Simulation summary

According to r2SCAN, Sb substituting for Pd (10-fold site) in Pd3S in Cmcm (4.17% Sb) has a density of states within about 0.4 eV of the Fermi energy of 0.515 states/eV per atom.
At the HSE06 level, a Zr_In center in indium disilicate (In2Si2O7) in C2/m, no. 12 (1 in 8) shows a calculated largest gap near E_F of 4.564 eV and a calculated HOMO-LUMO energy gap ΔE_HL of 0.000 eV.
According to SG4, Sn substituting for Al in Ba2Mg3Al in R-3m (1 in 4) has a density of states within about 0.4 eV of the Fermi energy of 0.777 states/eV per atom.
At the r2SCAN level, a V_Y× center in Co1 Y2 Zn1 in Fm-3m, no. 225 (32-atom cell) shows a mean outward relaxation of the nearest neighbours around the defect of 0.132 Å and a largest host-atom relaxation distance of 0.186 Å.
According to HSE06, a V_C× center (site 3 of 3) in ordered Hf0.25Ti0.75MoC2 in P2/m, no. 10 (32-atom cell) has a density of states within about 0.4 eV of the Fermi energy of 0.254 states/eV per atom.
At the r2SCAN+rVV10 level, the Al2 Lu1 Ni1(001) surface in Cmcm, no. 63 (13.5 Å film) shows a work function φ of 4.10 eV.
At the HSEsol level, the (010) face of germanium dioxide (GeO2) in Pna21, no. 33 (10.8 Å film) shows a calculated band gap E_g of 4.02 eV. Experiment gives bulk GeO2 (rutile, P42/mnm) a band gap of 4.68 eV.
According to HSE06, a sheet of rhombohedral bismuth telluride (1 layer) has a calculated minimum vertical band gap of 1.732 eV. As measured, bulk Bi2Te3 (R-3m) has a smallest direct gap of 0.18 eV.
At the r2SCAN+D3(BJ) level, Au1 Cu1 O2 in P21/m, no. 11 shows a density of states within about 0.4 eV of the Fermi energy of 0.360 states/eV per atom.
At the PBEsol level, Al1 Co1 Mn1 Pt1 in F-43m, no. 216 shows an elastic Debye temperature θ_D of 396.5 K.
According to LAK, a Mg_Ge× center in Ge1 Mg1 Yb1 in Pnma, no. 62 (24-atom cell) has a density of states within about 0.4 eV of the Fermi energy of 0.258 states/eV per atom.
According to PBEsol, a V_As× center (next to 4 Al) in ordered In0.25Al0.75P0.5As0.5 in Amm2, no. 38 (32-atom cell, from the pure elements) has a defect formation enthalpy ΔH_f of 4.12 eV.
According to HISS, the ordered Sn0.2Ge0.8S0.2Se0.8(11-20) surface in R3m, no. 160 (5.9 Å film) has a calculated band gap E_g of 1.38 eV.
According to r2SCAN, Al1 Ru1 Zr1 in P31m, no. 157 has a cell parameter a of 7.301 Å and a c-axis lattice parameter of 3.309 Å.
According to HSE06, a S_O center (site 3 of 3) in tantalum pentoxide (Ta2O5) in Cmmm, no. 65 (1 in 30) has a calculated largest gap near E_F of 2.785 eV and a calculated HOMO-LUMO energy gap ΔE_HL of 2.785 eV. As measured, undoped Ta2O5 (Amm2) has a band gap of 4.0 eV (powder, diffuse reflectance).
According to LDA, the C4 Mo1 Si3(010) surface in Cm, no. 8 (7.7 Å film) has a density of states within about 0.2 eV of the Fermi energy of 0.346 states/eV per atom.
According to PBEsol, the Fe2 Ga3(0001) surface in P-3m1, no. 164 (14.6 Å film) has a density of states within about 0.2 eV of the Fermi energy of 0.761 states/eV per atom, a spin polarisation in the vicinity of the Fermi level of -48.37 % and a largest atomic spin magnetic moment of 2.059 Bohr magnetons.
According to r2SCAN, the Al1 K1 O6 Ti2(010) surface in C2/c, no. 15 (11.4 Å film) has a surface energy of 1.30 J/m².
According to r2SCAN+rVV10, the Al1 Ca6 Zn1(100) surface in I4/mmm, no. 139 (7.9 Å film) (remark: doubtful) has a density of states within about 0.2 eV of the Fermi energy of 0.975 states/eV per atom.
According to MACE-MPA-0+D3(BJ) (machine-learned potential), ordered Ba1.5Sr0.5HfSe4 in Pm, no. 6 (remark: doubtful: the cell and its end members may not have kept one structure) has a mixing enthalpy with respect to P21/m Ba2HfSe4 and P21/m Sr2HfSe4 of 0.853 meV/atom.
According to HSE06+D3, As1 P1 S8 Sc2 in P1, no. 1 has an average distance between As and its 4 nearest neighbours of 2.156 Å.
According to MACE-MPA-0+D3(BJ) (machine-learned potential), a Ge_Sn center (site 2 of 2) in Pt1 S3 Se3 Sn2 in P3m1, no. 156 (1 in 8) has a substitution energy of 0.68 eV.
According to r2SCAN+rVV10, the Al4 Co1 Ir2(0001) surface in R-3m, no. 166 (13.3 Å film) has a density of states within about 0.2 eV of the Fermi energy of 0.504 states/eV per atom.
At the r2SCAN level, a Ru_Pt center (site 2 of 4) in Ni3 Pt4 Si8 Ti1 in Pm, no. 6 (1 in 8) shows a density of states within about 0.4 eV of the Fermi energy of 0.373 states/eV per atom.
According to LDA, the ordered Hg0.5Zn0.5Te(100) surface in Pmn21, no. 31 (8.9 Å film) (remark: doubtful: it includes the strain energy of another functional's geometry) has a surface energy of 0.31 J/m².
According to r2SCAN, Fe7 Ga3 in C2/m, no. 12 has a calculated band gap E_g of 0.00 eV.
According to r2SCAN, the Ag2 Se3 Si1(100) surface in Cmc21, no. 36 (18.0 Å film) has an ionization potential of 5.58 eV.
At the MS0 level, an Au_Cu center (site 2 of 4) in ζ-Cu10Sn3 in P63/m, no. 176 (1 in 20) (remark: doubtful: it includes the strain energy of another functional's geometry) shows a substitution energy of -0.07 eV.
At the PBEsol level, Pd6 Sr1 Ti1 in P4/mmm, no. 123 shows a density of states within about 0.4 eV of the Fermi energy of 0.631 states/eV per atom.
At the r2SCAN level, Cr1 Cs4 S2 Se2 in C2, no. 5 (remark: doubtful) shows an orientationally averaged effective hole mass (harmonic average) of 2.379 m_0.
At the HSE06 level, Zn substituting for Cu in HfPt6Cu in P4/mmm (1 in 4) shows a substitution energy of -1.30 eV.
At the HSE06 level, Au1 C2 Li1 in P-6m2, no. 187 shows a calculated band gap E_g of 1.91 eV.